First-principles data

Experiment gives As2Se3 (phase not stated) at ambient pressure a smallest direct gap of 2.0 eV (single crystal, 300 K, optical absorption). Within HSE06+D3, As2Se3 in P-3m1 (at 1 GPa) is found to have a calculated smallest valence-to-conduction band gap at the same k-point of 0.889 eV.
Within GGA-PBEsol, Mg4SSe3 in Cm is found to have a calculated smallest valence-to-conduction band gap at the same k-point of 2.631 eV.
In experiments on unstrained LiO (P63/mmc), the optical gap is 3.0 eV (powder, 295 K, UV/Vis diffuse reflectance). Within r2SCAN0, the lithium oxide LiO in P-6m2 ([0001]–[11-20] shear strain: +3%) is found to have a calculated smallest valence-to-conduction band gap at the same k-point of 5.844 eV.
SiPtO4 in I4_1md was studied in vdW-DF2, where its calculated smallest valence-to-conduction band gap at the same k-point equals 1.370 eV.
In the lab, unstrained MgSe (zincblende, F-43m) shows a band gap of 4.0 eV. wurtzite MgSe (biaxial ε_∥ = -1%, (0001) plane) was studied in evGW0@PBEsol, where its calculated smallest valence-to-conduction band gap at the same k-point equals 4.444 eV.
Within evGW0@PBEsol, CuBC4N4 in P-43m (-4.5% strain along the [001] axis, no transverse cell relaxation) is found to have a calculated smallest valence-to-conduction band gap at the same k-point of 5.909 eV.
Within DD-r2SCANH, Al2CaSi2O8 in P-3 is found to have a calculated smallest valence-to-conduction band gap at the same k-point of 9.121 eV.
the zinc bismuth zirconium oxide ZnBi2ZrO6 in R3 was studied in GW (G₀W₀@PBEsol), where its calculated smallest valence-to-conduction band gap at the same k-point equals 4.208 eV.
Within B3PW91, Ga3In3Sb2P4 in Cm is found to have a calculated smallest valence-to-conduction band gap at the same k-point of 1.028 eV.
the magnesium zinc telluride MgZnTe2 in R3m was studied in HLE17, where its calculated smallest valence-to-conduction band gap at the same k-point equals 2.048 eV.
In the lab, NiP2 (C2/c) shows a band gap of 0.5 eV (monoclinic, polycrystal, thermal gap extrapolated to 0 K, resistivity vs temperature). monoclinic NiP2 was studied in MGGAC, where its calculated smallest valence-to-conduction band gap at the same k-point equals 0.627 eV.
the scandium yttrium aluminum nitride Sc2YAl2N5 in R3m was studied in r2SCAN0, where its calculated smallest valence-to-conduction band gap at the same k-point equals 3.198 eV.